Calculated properties

crystal & space group & case & theory & result & experimental value \\
\hline
BaAl$_{2}$Te$_{4}$ & I422, No. 97 & temperature: 300, carriers: electrons, doping: 19 & r2SCAN & μ$_{e}$ (AMSET, 300 K, second-best axis) 61 cm² V⁻¹ s⁻¹; polar optical phonon (POP) fraction of intrinsic electron scattering at 300 K 100 %; μ$_{e}$ (n = 10¹⁹ cm⁻³, 300 K, AMSET) 120 cm² V⁻¹ s⁻¹; electrical conductivity at an electron concentration of 10¹⁹ cm⁻³ and 300 K (AMSET) 193 S/cm; maximum n-type thermoelectric figure of merit at 300 K for an assumed κ$_{L}$ 0.17; conduction-band deformation potential 1.0 eV & - \\
NiAs-type VTe & P6$_{3}$/mmc, No. 194 & - & r²SCAN+rVV10 & V/N 23 A^3/atom & volume = 20.61 Å³/atom (diffraction) \\
BaThTe4 & Cmcm & - & r²SCAN+rVV10 & hyperbolic bandwidth 1.47 eV; chroma 1; CIELAB lightness 64; red–green coordinate a* 1; b* (yellowness/blueness) 0.00; lowest plasma energy ħω_p over all polarisations 0.24 eV & - \\
Pb2C & P42/mnm & - & rev-vdW-DF2 & formation enthalpy 1.3 eV per atom & - \\
AgInP$_{2}$Se$_{6}$ & R3, No. 146 & - & r²SCAN+rVV10 & magnetization M 0.0 μB per atom & - \\
BaB5C & P4mm & - & r2SCAN & r2SCAN resistivity of a square wire of width 8 nm at 300 K 29.5 μΩ cm & - \\
Rh$_{2}$PaP$_{2}$ & P-3m1 & - & PBEsol, Reuss's bound at 300 K & PBEsol Reuss bulk modulus K$_{R}$ at 300 K 182 GPa & - \\
Lu$_{2}$In$_{3}$Sn$_{3}$ & R$\bar{3}$m, No. 166 & - & r²SCAN+rVV10 & volume-normalized absorption cross-section of a small spherical particle in water, averaged over λ = 700–1350 nm 2.5 μm² per μm³; volume-normalized absorption cross-section of a small spherical particle in water, averaged over λ = 400–700 nm 11.9 μm² per μm³ & - \\
Bi$_{4}$Re$_{2}$O$_{13}$ & P$\bar{1}$, No. 2 & - & r2SCAN & ion-clamped dielectric constant (r²SCAN) 4.52 & - \\
Y$_{3}$NiGa$_{3}$Si$_{2}$ & P$\bar{6}$2m, No. 189 & - & r2SCAN & theoretical density 5.83 g/cm³; decomposition energy ΔE$_{d}$ (compound minus competing phases) 105 meV/atom; cohesive energy per atom 4.60 eV per atom; DOS at E$_{F}$ 0.42 per eV per atom & - \\
Rb$_{2}$TlSn$_{3}$F$_{9}$ & Amm2, No. 38 & - & r2SCAN & decomposition energy ΔE$_{d}$ (compound minus competing phases) 39 meV/atom & - \\
CaSnN2 & P6_3/mmc & - & r2SCAN & DOS effective mass of electrons m$_{de}$ 0.21 mₑ; minimum directional electron effective mass 0.21 mₑ; heaviest principal electron mass 0.22 mₑ; splitting between the lowest and next conduction bands at the conduction band minimum 1.74 eV; hole DOS mass 1.71 mₑ; minimum eigenvalue of the hole effective-mass tensor 0.26 mₑ & - \\
KP$_{2}$N$_{3}$F$_{2}$ & P31m, No. 157 & - & r2SCAN & V/N 14 A^3/atom & - \\
LiBeP & P4/nmm, No. 129 & - & HSE06 & V/N 13 A^3/atom & volume = 13.15 Å³/atom (diffraction) \\
SrGa$_{2}$I$_{4}$ & Cmmm, No. 65 & - & r²SCAN+rVV10 & computed E$_{g}$ 1.5 eV & - \\
PbZrS$_{3}$ & Pnma, No. 62 & - & r2SCAN & isotopically pure average lattice thermal conductivity at 300 K (r2SCAN, BTE) 1.27 W/mK; τ$_{4ph}$⁻¹/τ$_{tot}$⁻¹ for heat-carrying modes (r2SCAN-BTE, T = 300 K) 16 % & - \\
Mg$_{2}$PtCd & Fm$\bar{3}$m, No. 225 & wavelength: 633, thickness: 10 & PBEsol & volume-normalized absorption cross-section of a small spherical particle in water, averaged over λ = 400–700 nm 16.8 μm² per μm³; volume-normalized absorption cross-section of a small spherical particle in water, averaged over λ = 700–1350 nm 3.9 μm² per μm³; imaginary part of the interband dielectric function averaged over 800–2500 nm 20.3 & - \\
BaNb$_{2}$Si$_{3}$O$_{12}$ & P2$_{1}$3, No. 198 & - & r2SCAN & static relative permittivity 14 & - \\
Ba$_{3}$InSe$_{4}$Cl & I4/mcm, No. 140 & - & r²SCAN+rVV10 & formation enthalpy -2.1 eV per atom & - \\
PbSb$_{2}$Te$_{4}$ & R$\bar{3}$m, No. 166 & - & derived from perturbation theory for the dielectric response (r²SCAN) & refractive index for light polarised along the slowest principal axis 5.92; ⟨Z*⟩(Sb) 7.02 e & - \\
BiSb & R$\bar{3}$m, No. 166 & - & r²SCAN+rVV10 & flat-surface absorptance averaged over the solar spectrum 28 %; negative of the ratio of the real to the imaginary part of the permittivity at 532 nm 0.96; reflectivity R(λ = 532 nm) 79 %; T$_{vis}$ (daylight, 10 nm thick film) 9 % & - \\
BiCdO$_{2}$Cl & P2$_{1}$/m, No. 11 & - & HSE06 & computed E$_{g}$ 4.1 eV & - \\
Bi3O2S2Cl & P4/nmm & - & r²SCAN+rVV10 & DOS effective mass of electrons m$_{de}$ 1.16 mₑ; minimum directional electron effective mass 0.17 mₑ; heaviest principal electron mass 10.38 mₑ; splitting between the lowest and next conduction bands at the conduction band minimum 0.15 eV; hole DOS mass 1.04 mₑ; minimum eigenvalue of the hole effective-mass tensor 0.13 mₑ & - \\
ScTeCl & C2/m & - & r²SCAN+rVV10 & theoretical density 4.04 g/cm³; decomposition energy ΔE$_{d}$ (compound minus competing phases) 54 meV/atom; cohesive energy per atom 4.54 eV per atom & - \\